Computed values

TASK predicts that CaCdAsI [Pmm2] has a calculated Eg^dir of 2.533 eV.

HSEsol gives a 2D slab of indium monoiodide (biaxial strain ε∥ = -0.8%) a calculated Eg^dir of 2.523 eV.

PBEsol predicts that gold sesquioxide [Fdd2] (+2.4% strain applied along the [001] axis) has a calculated Eg^dir of 1.165 eV.

PBEsol gives quartz-type BPO4 [P3121] (+3% biaxial strain in the (0001) plane) a calculated Eg^dir of 6.970 eV.

HSE06@PBE gives Mg2SnSiN4 [I-4] (+4.5% biaxial strain parallel to (001), zero out-of-plane strain) a calculated Eg^dir of 3.094 eV.

HSE06@PBE predicts that GeC5Si2 [Cm] (-1% uniaxial strain along [100]) has a calculated Eg^dir of 2.730 eV.

PBEsol predicts that Li2IrReO6 [R3] ((0001) biaxial strain, ε = -1%) (remark: doubtful: the gap is so narrow that the bands may be crossed or inverted) has a calculated Eg^dir of 0.465 eV.

HSE06 predicts that Sr2ZrPbO6 [Pmm2] has a calculated Eg^dir of 2.789 eV.

HSE06 gives a sheet of TiNBr a calculated Eg^dir of 1.552 eV.

PBE0@PBE predicts that HfZrSe4 [P-4m2] has a calculated Eg^dir of 1.963 eV.

LDA gives LiH [Fm-3m] (+2% uniaxial strain along [111]) a calculated Eg^dir of 2.548 eV.

GW (G0W0@PBEsol) predicts that sodium lanthanum titanate [P4/mmm] has a calculated Eg^dir of 3.803 eV.

PBE predicts that InAlN2 [P3m1] (sheared by +3.6% between the [1-100] and [0001] axes) has a calculated Eg^dir of 0.292 eV. When Al0.5In0.5N (alloy, wurtzite, P63mc) is measured, the optical gap is 2.56 eV (film, sputtered on sapphire, degenerate n-type 10^20-10^21 cm-3, Burstein-Moss shifted).

GW (G0W0@PBE) gives Ga3PSb2 [Imm2] ((010) biaxial strain, ε = -2.4%) a calculated Eg^dir of 0.896 eV.

r2SCAN0 gives GeSi7 [Cm] (starting from the monoclinic Cm structure) a calculated Eg^dir of 2.321 eV.

optB88-vdW predicts that BaTiS3 [P3m1] has a calculated Eg^dir of 0.808 eV. As measured, BaTiS3 (hexagonal, P63cm) has a band gap of 0.3 eV (approximate value).

PBE gives BaSe [P63/mmc] (at 0.5 GPa, started as P63/mmc) a calculated Eg^dir of 2.037 eV. As measured, BaSe (phase not stated) at ambient pressure has a smallest direct gap of 3.66 eV (2 K, at X).

PBE0 gives WMoSe2Te2 [P3m1] ((0001) biaxial strain, ε = +1.5%) a calculated Eg^dir of 2.250 eV.

HSE06@PBE predicts that silver plumbite [C2/c] has a calculated Eg^dir of 2.703 eV.

HSE06@PBE predicts that KLiNb2O6 [C2] ((001) biaxial strain, ε = +2.4%) has a calculated Eg^dir of 5.420 eV.

B3LYP predicts that B20 CoSi [P213] (+1.6% biaxial strain in the (111) plane) (remark: doubtful: the step to a band edge, which was taken from another method's bands, may not hold here) has a calculated Eg^dir of 0.600 eV.

GW (G0W0@LDA) gives ScCuS2 [P3m1] (at p = 3 GPa) a calculated Eg^dir of 2.661 eV. Measurements on ScCuS2 (P3m1) at ambient pressure find a smallest direct gap of 2.3 eV (optical absorption).

LAK gives SiO2 [P6422] a calculated Eg^dir of 6.210 eV. As measured, SiO2 (P42/mnm) has an optical gap of 8.75 eV (single crystal, 290 K, optical absorption threshold).

HSE06@PBE gives SrCa3F8 [Pm-3m] (+3% uniaxial strain along [111], other dimensions held) a calculated Eg^dir of 9.148 eV.